Calculated properties

chalcostibite copper antimony disulfide, -1.6% uniaxial strain along [010] | PBEsol | atomic volume: 19.9 Å³ per atom; vs lab value: unstrained CuSbS2 (Pnma): volume = 20.70 Å³/atom (diffraction)
AlIn3P3Sb (Cm) | PBEsol | atomic volume: 26.0 Å³ per atom